First-principles data

compound  space group  system  theory  remark  calculated VBM–CBM gap [eV]  experimental value
Ti$_8$NbVCo$_2$  I4/mmm  +3% (001) biaxial strain  MS-B86bl  -  0.00  -
CsRb$_2$MnO$_4$  I$\bar{4}$  -  HSE  -  3.49  -
Cs2RbAlCl6  Fm-3m  -  WC  -  4.62  -
Sc$_3$As$_2$S  Immm  -3% (100) biaxial strain  HSE  -  0.00  -
sinoite (disilicon dinitride oxide)  -  -  EV93  -  5.64  -
Y2OS2  Cmc21  -  GGA-PBEsol  -  2.14  -
Sc$_2$Ti$_2$SiGe  Imma  -  r²SCAN  -  0.00  -
LuIr  P63/mmc  -  PBEsol+U  -  0.00  -
KAlS2  I-4m2  -  B3PW91  -  4.11  -
AgZnSO$_4$F  C2/c  constrained to the NaZnSO$_4$F lattice  BEEF-vdW  -  2.73  -
AlB$_5$N$_6$  P3m1  +2.25% (0001) biaxial strain, out-of-plane dimension fixed  TASK  -  5.12  -
MgAlGaSnAs$_4$  I$\bar{4}$  under 1 GPa pressure  HISS  -  2.08  -
hafnium germanate  Cmmm  +3% (001) biaxial strain  GW (G0W0 from r2SCAN)  -  3.56  -
PtRhAl$_2$  Fm$\bar{3}$m  -  HSE  -  0.00  -
AlInSi$_2$O$_7$  C2  -  DD-RSH-CAM  -  7.71  -
aluminium antimonide  P4$_2$/mnm  constrained to the GaSb lattice  HISS  -  1.58  unstrained AlSb (F-43m): band gap 1.6 eV
Ba$_2$AuAs  Fm$\bar{3}$m  -  M06  -  1.41  -
In$_2$Ga$_3$AlAs$_6$  Pmm2  -  HISS  -  1.35  -
In$_2$Ga$_2$Se$_3$S  Pm  -  HLE16  -  0.92  -
Hg$_2$Al$_3$GaSe$_4$  Cm  -  DD-RSH-CAM  doubtful: the cells may differ in a second way, such as a distortion that only some of them made, so their differences needn't come from the stated change  1.79  -
Nb$_2$TiMo$_2$  I4/mmm  -  HSE03  -  0.00  -
NiAuSn  I4/mmm  +1.5% uniaxial deformation along [100]  SCAN+rVV10  -  0.00  -
MgCd$_2$HgS$_4$  Pm  +2.4% uniaxial deformation along [001]  HSE  -  2.07  -
GaAl$_2$N$_3$  P3m1  -  HSE  -  4.27  GaAl2N3 (alloy, P63mc): band gap 4.87 eV (film, optical transmittance and reflectance)